Within HSE06, ordered CdTe<sub>0.75</sub>Se<sub>0.25</sub> [Pmm2, #25] (temperature: 300) is found to have a κ<sub>L</sub> along c at 300 K (HSE06, phonon BTE) of 5.16 W m⁻¹ K⁻¹.
ScHf<sub>2</sub>N<sub>3</sub> [P-3m1, #164] was studied in the bands' velocities (r²SCAN, with PBEsol's spin-orbit correction), where its plasma energy ħω_p (r2SCAN) equals 7.07 eV.
Na<sub>4</sub>Sr<sub>2</sub>SiAs<sub>4</sub> [Cc, #9] was studied in HSE06, where its calculated energy gap equals 1.26 eV.
orthorhombic perovskite praseodymium gallate was studied in r²SCANh, where its volume per atom equals 11.6 Å3/atom.
The (210) surface plane of LiYbSb [Pnma, #62] was studied in r²SCAN+rVV10, where its valence band maximum below the vacuum level equals 3.33 eV.
lead orthogermanate [P4<sub>2</sub>/mbc, #135] was studied in r2SCAN, where its theoretical density equals 8.40 g/cm^3, its energy relative to the most stable decomposition products equals 43 meV atom⁻¹ and its cohesive energy (E<sub>coh</sub>) equals 4.48 eV atom⁻¹.
CeSiBO<sub>5</sub> [P3<sub>1</sub>, #144] was studied in r²SCAN+rVV10, where its volume per atom equals 11.2 Å3/atom. As measured, CeSiBO5 (P31) has a volume of 11.32 Å³/atom (diffraction).
Within r²SCAN, for the best-conducting or the mean polarisation, TaSb2 [C2/m] (remark: above a zero of ε1 at 0.21 eV that is too damped to count) is found to have a lowest plasmon resonance energy (max-conductivity or avg. polarization) of 18.20 eV.
hexagonal rubidium hexafluoromanganate(IV) was studied in HSE06 with independent particles, at long wavelengths, where its long-wavelength birefringence in the independent-particle approximation with HSE06 bands equals 0.002 and its independent-particle refractive index n(λ → ∞) from the HSE06 band structure equals 1.50. When Rb2MnF6 (P63mc) is measured, the refractive index is 1.5 (hexagonal, K2MnF6 type, approximate, mean of weakly birefringent crystal).
Within r2SCAN, Gd3MgO [Pm-3m] is found to have an E<sub>f</sub> of -1.24 eV atom⁻¹.
Within HSE06, cyanogen [Pbca, #61] is found to have a calculated energy gap of 6.23 eV.
The (110) surface of CuInAl4S8 [F-43m] was studied in r2SCAN, where its surface energy equals 0.56 J/m².